rVV10 gives C$_{2}$H$_{5}$N$_{3}$O$_{3}$ [Cc] (at 1 GPa) an average volume per atom of 7.9 Å³/atom. As measured, C2H5N3O3 (Cc) at ambient pressure has a volume of 8.42 Å³/atom (77 K, diffraction).